DFT results

- wurtzite ZnSe [P63mc]: GGA-PBEsol (remark: without LO-TO splitting) highest zone-center phonon 212 cm-1 [observed: ZnSe (zinc blende, F-43m): highest zone-centre phonon = 205 cm⁻¹ (powder, 300 K, Raman scattering)]
- Bi2 La1 Li3 [P-3m1], under biaxial strain of -1% in the (0001) plane: PBE+D3(BJ) (remark: without LO-TO splitting) highest zone-center phonon 406 cm-1
- anatase titanium dioxide, applied [110]–[001] shear of +4.5%: GGA-PBEsol (remark: without LO-TO splitting) highest zone-center phonon 622 cm-1 [observed: unstrained TiO2 (anatase, I41/amd): highest zone-centre phonon = 639 cm⁻¹ (powder, Raman)]
- thallium bromide, nanosheet, +0.8% in-plane biaxial strain: LDA (remark: without LO-TO splitting) highest zone-center phonon 121 cm-1